First-principles data

Ni3Cu3Sb2 [P-4m2], Bi substituting for Sb (next to 8 Cu and 4 Ni), 1 in 8 by DFT-PBEsol => cell parameter a 3.749 angstrom, unit-cell edge length c 7.574 angstrom, doped-site bond distance d_avg, averaged over the 12 nearest neighbours 2.710 angstrom, relative change in mean atomic volume 1.052 %
VSnS4 [P2/m, No. 10], nanosheet, 1 layer by PBE+D3(BJ) => magnetic moment 0.13 μB per atom
α-Si3N4 [P31c, No. 159], C substituting for N (site 3 of 4), 1 in 16 by DFT-PBE => cell parameter a 7.821 angstrom, unit-cell edge length c 5.690 angstrom, doped-site bond distance d_avg, averaged over the 3 nearest neighbours 1.815 angstrom, relative change in mean atomic volume 1.319 %
TaVRu2 [P4/mmm] by DFT-PBEsol => average volume per atom 14.3 A^3/atom
(11-20) RuPdSi4 surface [R-3m, No. 166], 6.1 Å film by DFT-PBEsol => computed band gap 0.00 eV
(010) Ga2AlAsSb2 surface [Imm2, No. 44], 8.5 Å film by hybrid DFT (HSE06) => ionization energy 5.08 eV
(001) tetragonal gamma-LiAlO2 surface, 4.7 Å film by HSE06@PBE => computed band gap 5.08 eV
(11-20) BiYO3 surface [P3m1, No. 156], 7.5 Å film by DFT-PBEsol => ionization energy 4.44 eV
ZrPdSn [F-43m] by DFT-PBE => cell parameter a 6.391 angstrom, volumetric mass density 8.050 g cm⁻³, mean nearest-neighbour distance 2.767 angstrom, average distance from Pd to its 8 nearest neighbors 2.767 angstrom; vs measured: a = 6.321 Å (diffraction), density 8.32 g/cm³ (AgAsMg type, powder, X-ray density)
LuRu3C [Cmmm], under +2.4% of biaxial strain in the (110) plane (on the ordered crystal's own axes) by DFT-PBEsol => DOS near E_F (about ±0.4 eV) 0.893 states/eV per atom
(010) SbPO4 surface [P21/m, No. 11], 14.6 Å film by DFT-PBEsol => mean nearest-neighbour distance 1.648 angstrom, distance between the top and bottom atomic planes of the slab 13.10 angstrom, minimum nearest-neighbour distance 1.528 angstrom
C54 TiSi2 [Fddd], (001) surface, 8.5 Å film by DFT-PBE => DOS near E_F (about ±0.2 eV) 0.763 states/eV per atom
ordered Sb2S1.5Te1.5 [P-1, No. 2], neutral Sb vacancy (site 2 of 2), 30-atom cell by DFT (LDA) => average displacement of first-nearest-neighbor atoms away from the defect site 0.008 angstrom, maximum change in position of a host atom 0.256 angstrom
ordered Mg0.5Hg0.5S [R3m, No. 160] by PBEsol+D3(BJ) => average volume per atom 23.8 A^3/atom
(11-20) InGaAlN3 surface [P3m1, No. 156], 6.5 Å film by vdW-DF2 (remark: doubtful: it includes the strain energy of another functional's geometry) => surface energy per unit area 1.46 J/m2
PbZnS2 [Cm], (010) surface, 3.8 Å film by RPBE (remark: doubtful: it includes the strain energy of another functional's geometry) => surface energy per unit area -0.07 J/m2
elpasolite Rb2NaFeF6, Ba substituting for Rb, 1 in 8 by DFT (r2SCAN) => cell parameter a 8.421 angstrom, doped-site bond distance d_avg, averaged over the 12 nearest neighbours 2.860 angstrom, relative change in mean atomic volume -0.042 %
Ta4C3N [Fmm2, No. 42] by DFT-PBEsol => volumetric mass density 14.41 g cm⁻³, mean nearest-neighbour distance 2.234 angstrom, cell parameter a 5.716 angstrom, unit-cell edge length b 6.004 angstrom, unit-cell edge length c 10.39 angstrom, average distance from C to its 6 nearest neighbors 2.245 angstrom
Sr3LaSi8 [R32, No. 155], Ga substituting for Si (site 1 of 2), 1 in 16 by DFT (r2SCAN) => DOS near E_F (about ±0.4 eV) 0.263 states/eV per atom
Sc2TiSiO7 [Cm, No. 8] by DFT (LDA) (remark: doubtful) => hole eff. mass (directional harmonic avg.) 4.250 m_0
(110) zinc-blende Si0.5Ge0.5 surface [F-43m, No. 216], 5.9 Å film, hydrogen-capped by revTPSS => ionization energy 4.82 eV
CdSe, (10-10) slab, about 15 Å thick by DFT-PBEsol => cell parameter a 4.308 angstrom, unit-cell edge length b 7.031 angstrom, mean nearest-neighbour distance 2.602 angstrom, out-of-plane distance between the outermost atoms 12.95 angstrom
ordered V3Sn0.25Ge0.25Si0.5 [Fm-3, No. 202] by DFT-PBEsol => energy relative to the composition-weighted average of V6GeSi and V6SnSi in their Pm-3 forms -4.533 meV/atom
ordered CdS0.75Se0.25 [P3m1, No. 156], neutral S-on-Se antisite defect, 32-atom cell, from the pure elements by DFT-PBE (remark: doubtful: it includes the strain energy of another functional's geometry) => formation enthalpy -0.25 eV